Calculated properties

Na2O (sodium oxide) (Fm-3m)
functional: HSE
theoretical least direct gap: 3.47 eV
density: 2.46 g/cm³
energy above competing phases: -344 meV/atom
experiment: density 2.395 g/cm³

Ag2PdBr6 (P-31m)
functional: HSEsol
theoretical least direct gap: 1.08 eV
density: 5.96 g/cm³
energy above competing phases: 54 meV/atom

AgLuTe2 (R-3m)
functional: HSE
theoretical least direct gap: 2.54 eV
density: 7.82 g/cm³
energy above competing phases: 61 meV/atom
experiment: AgLuTe2 (trigonal, CuScS2 type, P3m1): density 8.06 g/cm³ (X-ray)

Cs5GdS4 (P-42m)
functional: GGA-PBE
theoretical least direct gap: 1.95 eV

half-Heusler YNiSb
functional: HSE
theoretical least direct gap: 1.50 eV

RuP4 (ruthenium tetraphosphide) (P-1)
functional: HSE
theoretical least direct gap: 2.02 eV
experiment: RuP4 (r, CdP4 type, P21/c): band gap 0.38 eV (powder, 300 to 500 K, thermal gap, twice the resistivity activation energy, resistivity vs temperature)

Li3BiS4 (I-42m)
functional: r2SCANh
theoretical least direct gap: 2.08 eV
theoretical band gap with spin-orbit coupling: 2.01 eV
density: 3.33 g/cm³
energy above competing phases: 129 meV/atom

ordered Hg0.5Cd0.5O (C2/m)
functional: r²SCAN
theoretical least direct gap: 0.97 eV

Ba2Mn2Sb2O (P63/mmc)
functional: r²SCAN
theoretical least direct gap: 1.36 eV

Bi2O3 (P-3m1)
functional: HSE
theoretical least direct gap: 2.41 eV
experiment: Bi2O3 (β, tetragonal, P-421c): band gap 2.58 eV

TlVCl3 (P63/mmc)
functional: HSE
theoretical least direct gap: 3.55 eV

CuFeS2 (copper iron sulfide) (I-42d)
functional: r2SCAN+rVV10
theoretical least direct gap: 0.71 eV
experiment: CuFeS2 (I-42d): smallest direct gap 0.76 eV (film, spectroscopic ellipsometry)

Tl4CdO3 (P3m1)
functional: r²SCAN
theoretical least direct gap: 0.47 eV

LiHCl2 (P63/mmc)
functional: HSE
theoretical least direct gap: 6.97 eV

CaBiO2Cl (I4mm)
functional: r²SCAN
theoretical least direct gap: 2.98 eV

Ni3Si8O19 (P1)
functional: r2SCAN+U
theoretical least direct gap: 4.08 eV